When Li2PbSnCl6 (space group R3) is calculated with HISS, the calculated min. direct gap is 4.919 eV.
When Sc2S2Te (space group Immm) is calculated with GW (G₀W₀@HSE06), the calculated min. direct gap is 2.656 eV.
We ran N12 on Pb2HfO4 (space group P4_2/mbc) and found that its calculated min. direct gap is 2.554 eV.
We ran HSE on B7NSb6 (space group R3) and found that its calculated min. direct gap is 2.280 eV.
When AlBN2 (space group R3m) (+0.75% shear strain between [1-100] and [0001]) is calculated with GW (G₀W₀@PBEsol), the calculated min. direct gap is 5.153 eV.
We ran HSE on Pb2TiZrO6 (space group P4mm) and found that its calculated min. direct gap is 3.545 eV.
When Rb2TeO2F4 (space group I4/m) (-2.4% uniaxial strain along [001]) is calculated with HSE12, the calculated min. direct gap is 5.836 eV.
When ZnTiO3 (space group Pnma) (on the lattice of ZnZrO3) is calculated with HSE (remark: doubtful: a control may not isolate what it is meant to, or may not be quite as described), the calculated min. direct gap is 3.636 eV. In the lab, unstrained ZnTiO3 (R-3) shows a band gap of 3.06 eV.
We ran DD-PBE0 on AgGaSe2O8 (space group C2/m) (on the lattice of AgAlSe2O8) and found that its calculated min. direct gap is 4.597 eV.
When CdMg4Se4Te (space group Imm2) is calculated with GGA-PBEsol, the calculated min. direct gap is 1.479 eV.
We ran HSE12s on GaBP2 (space group P3m1) (+3% biaxial strain in the (0001) plane) and found that its calculated min. direct gap is 0.954 eV.
We ran GW (G₀W₀@HSE06) on Ag2InGaTe4 (space group I-4) (at 2 GPa) and found that its calculated min. direct gap is 1.475 eV. Experiment gives AgGa0.5In0.5Te2 (alloy, I-42d) a band gap of 1.16 eV (film, 295 K, optical absorption edge).
We ran HSE on chalcopyrite CdSiAs2 (space group I-42d) and found that its calculated min. direct gap is 1.427 eV. In the lab, it shows a band gap of 1.55 eV (chalcopyrite, at Γ).
When KF2H (space group P6_3/mmc) is calculated with GGA-PBEsol, the calculated min. direct gap is 6.716 eV.
We ran AK13 on orthorhombic Cd2SnO4 (-2.4% biaxial strain in the (100) plane) and found that its calculated min. direct gap is 1.786 eV.
We ran mTASK on YAlO3 (space group R3c) (on the lattice of BiAlO3) and found that its calculated min. direct gap is 7.083 eV.